First-principles data

YZn<sub>2</sub>Ga<sub>2</sub> [I4/mmm, no. 139] by r2SCAN meta-GGA → volume 18 Å³ per atom
Zr<sub>4</sub>HfTaMo<sub>2</sub>C<sub>8</sub> [C2/m, no. 12], +1% biaxial strain in the (001) plane by PET-OMat-S (machine-learned potential) → volume 12 Å³ per atom
Cu<sub>2</sub>Al<sub>5</sub> [R-3m, no. 166], +0.8% biaxial strain in the (0001) plane by EAM (force field) → volume 15 Å³ per atom
TaCuB [Cmcm, no. 63], at 8 GPa by r2SCAN meta-GGA → volume 11 Å³ per atom
Hf2NbMo3 [R-3m], -1% biaxial strain in the (0001) plane by GGA-PBEsol → volume 18 Å³ per atom
TaZn<sub>3</sub> [P-6m2, no. 187] by TM → volume 15 Å³ per atom
AgAlS<sub>2</sub> (silver thioaluminate) [Amm2, no. 38] by SevenNet-l3i5 (machine-learned potential) → volume 22 Å³ per atom [measured: AgAlS2 (P3m1): volume 18.14 Å³/atom (diffraction)]
Hf<sub>2</sub>TiSe<sub>6</sub> [R-3, no. 148] by HSE06+D3 → volume 24 Å³ per atom
CuClI [P-1, no. 2], P-1 order with 54% unlike pairs by GGA-PBEsol → volume 26 Å³ per atom
Ta<sub>2</sub>SnO<sub>6</sub> [C2/c, no. 15], +1% uniaxial strain along [010] by PET-OMAD-S+D3(BJ) (machine-learned potential) → volume 13 Å³ per atom [measured: unstrained Ta2SnO6 (Cc): volume 12.85 Å³/atom (diffraction)]
NaCl-type zinc telluride by N12-SX → volume 23 Å³ per atom [measured: ZnTe (F-43m): volume 28.22 Å³/atom (diffraction)]
C<sub>9</sub>H<sub>4</sub>Cl<sub>3</sub>IO [P-1, no. 2], at 3 GPa by rVV10 → volume 13 Å³ per atom [measured: C9H4Cl3IO (P-1) at ambient pressure: volume 15.76 Å³/atom (296 K, diffraction)]
moganite (silicon(IV) oxide) [C2/c, no. 15], -1.5% uniaxial strain along [100] by BKS (force field) → volume 12 Å³ per atom [measured: unstrained SiO2 (C2/c): volume 12.67 Å³/atom (298 K, diffraction)]
γ''-NbNi<sub>3</sub> [I4/mmm, no. 139] by r2SCAN meta-GGA → volume 12 Å³ per atom [measured: volume 12.14 Å³/atom (diffraction)]
H<sub>8</sub>TiN<sub>2</sub>F<sub>6</sub> [P-3m1, no. 164] by r2SCAN+D3(BJ) → volume 8 Å³ per atom [measured: volume 8.39 Å³/atom (diffraction)]
SrScAg2Ga2 [P-3m1] by HSE06 hybrid DFT → volume 22 Å³ per atom
Hg<sub>4</sub>SrAs<sub>2</sub> [R-3m, no. 166] by r2SCAN meta-GGA → volume 26 Å³ per atom
P<sub>4</sub>S<sub>9</sub> (tetraphosphorus nonasulfide) [P2<sub>1</sub>/c, no. 14] by r2SCAN+D3(BJ) → volume 25 Å³ per atom [measured: volume 25.03 Å³/atom (diffraction)]
AuBiTe [C2/c, no. 15], +0.8% biaxial strain in the (001) plane by PET-MAD-S 1.6+D3(BJ) (machine-learned potential) (remark: doubtful: it relaxed to a cell whose proportions differ from the given one's by over 8%) → volume 28 Å³ per atom
Fe<sub>5</sub>Ir [Cmmm, no. 65] by PET-OMat-S (machine-learned potential) → volume 12 Å³ per atom
YNiSe<sub>3</sub> [Pnma, no. 62] by GGA-PBEsol → volume 19 Å³ per atom
KNi2Se2 [I4/mmm] by DFT-LDA → volume 18 Å³ per atom [measured: volume 20.49 Å³/atom (diffraction)]
Fe<sub>7</sub>SnAl<sub>4</sub> [P-3m1, no. 164] by HSE06 hybrid DFT → volume 14 Å³ per atom
CoNi<sub>2</sub>In [P4/mmm, no. 123] by r2SCAN meta-GGA (remark: doubtful) → volume 13 Å³ per atom
Ta<sub>5</sub>C<sub>4</sub>N [R-3m, no. 166] by GGA-PBEsol → volume 11 Å³ per atom
Ga<sub>8</sub>P<sub>7</sub>Sb [I-42m, no. 121], +0.8% biaxial strain in the (001) plane by PET-OMAD-S (machine-learned potential) → volume 21 Å³ per atom
WAs [Pnma, no. 62] by DFT-LDA → volume 16 Å³ per atom
SbNbO4 [Cmc21] by HSE06 hybrid DFT → volume 14 Å³ per atom [measured: SbNbO4 (Pna21): volume 13.47 Å³/atom (diffraction)]
ZnIn<sub>4</sub>Sb<sub>4</sub>S [R3m, no. 160] by PET-OMat-S (machine-learned potential) → volume 34 Å³ per atom
Hf<sub>3</sub>SnS<sub>7</sub>Se [P3m1, no. 156] by PET-OMat-S+D3(BJ) (machine-learned potential) → volume 22 Å³ per atom
monoclinic Cr<sub>5</sub>Te<sub>8</sub> by AM05 → volume 24 Å³ per atom
MgHg<sub>3</sub>Te<sub>4</sub> [P-43m, no. 215] by GGA-PBEsol → volume 34 Å³ per atom